Computed values

Task: estimate the DFT-PBE result for ThSe2 (space group Pnma).
Answer: calculated band gap 0.64 eV

Q: What does DFT-PBE give for In6Pd5 (space group P4/mmm, No. 123)?
A: The net magnetic moment is 0.00 μB/atom.

Task: estimate the DFT-r2SCAN result for GaZnGd (space group P6_3/mmc, No. 194).
Answer: shear modulus 54.6 GPa and Young's modulus 132 GPa

Task: estimate the DFT-r2SCAN result for SrCa2Hf3N6 (space group C2/m).
Answer: volume 13.5 Å³/atom

Q: What does DFT-PBE give for sodium acid fluoride (space group Fdd2, No. 43)?
A: The formation energy is -2.22 eV/atom.
Experimentally, NaHF2 (R-3m) has a formation enthalpy of -920.5 kJ/mol, or -2.385 eV/atom (298.15 K, evaluated thermochemical table).

Q: What does DFT-r2SCAN give for RbNa2LiBe2F8 (space group P-3m1)?
A: The density is 3.15 g/cm³, the energy above competing phases is 20 meV/atom and the cohesive energy is 4.64 eV/atom.

Task: estimate the r2SCAN+rVV10 result for VHf2Te2 (space group I4/mmm, No. 139) (no spin).
Answer: density 9.55 g/cm³, cohesive energy 5.24 eV/atom and states at Fermi level 0.565 per eV per atom

Task: estimate the HSEsol result for NaAgCl3 (space group Cc).
Answer: calculated band gap 0.91 eV

Q: What does r2SCAN+rVV10 give for Si2H6O2 (space group P2_1, No. 4)?
A: The net magnetic moment is 0.00 μB/atom.

Task: estimate the r2SCAN+rVV10 result for CsZnFeSe3 (space group Ama2).
Answer: formation energy -0.86 eV/atom

Q: What does DFT-r2SCAN give for YPt2Pb (space group P63/mmc)?
A: The net magnetic moment is 0.00 μB/atom.

Q: What does DFT-HSE06 give for OsMgSi (space group I4mm, No. 107)?
A: The calculated band gap is 0.39 eV.

Task: estimate the DFT-r2SCAN result for Co3Fe2Lu (space group P6/mmm, No. 191).
Answer: net magnetic moment 1.62 μB/atom

Q: What does r2SCAN+D4 give for Th2RhAuBi2 (space group P-4m2)?
A: The volume is 27.6 Å³/atom.

Q: What does DFT-PBE give for Hf2UB6 (space group P6/mmm, No. 191)?
A: The density is 11.74 g/cm³, the energy above competing phases is -7 meV/atom, the cohesive energy is 7.16 eV/atom and the states at Fermi level is 0.39 per eV per atom.

Task: estimate the DFT-r2SCAN result for Ti3Al3Na4O12Cl (space group P6_3, No. 173).
Answer: density 2.09 g/cm³, energy above competing phases 56 meV/atom and cohesive energy 5.72 eV/atom

Q: What does r2SCAN+U give for BeAl2VO6 (space group P212121) (remark: the magnetic order is undecided)?
A: The largest atomic moment is 0.77 μB, the magnetisation is 0.13 T and the lead of parallel spins over the best other order is 0.0 meV per magnetic atom.

Q: What does r2SCAN+U+rVV10 give for Mn4LiO8 (space group Cm, No. 8)?
A: The net magnetic moment is 0.00 μB/atom.

Q: What does DFT-PBE give for Hg (space group Pm-3n)?
A: The calculated band gap is 0.58 eV.
Experimentally, Hg (solid, R-3m) has a band gap of 0 eV (a metal, no gap).

Task: estimate the r2SCAN+rVV10 result for GaCsSe2-mC16.
Answer: density 4.50 g/cm³, energy above competing phases 24 meV/atom and cohesive energy 3.46 eV/atom

Q: What does r2SCAN+U give for BaVP2O8 (space group C2/m, No. 12)?
A: The largest atomic moment is 0.80 μB, the magnetisation is 0.00 T and the lead of parallel spins over the best other order is -2 meV per magnetic atom.

Q: What does r2SCAN+rVV10 give for PtLaSb (space group F-43m, No. 216)?
A: The formation energy is -1.27 eV/atom.

Q: What does r2SCAN+rVV10 give for K2NiCl6 (space group P63mc)?
A: The volume is 23.5 Å³/atom.

Task: estimate the r2SCAN+rVV10 result for CrBaSe3 (space group P2_1, No. 4) (remark: the magnetic order is undecided).
Answer: largest atomic moment 2.89 μB, magnetisation 0.25 T and lead of parallel spins over the best other order 0.0 meV per magnetic atom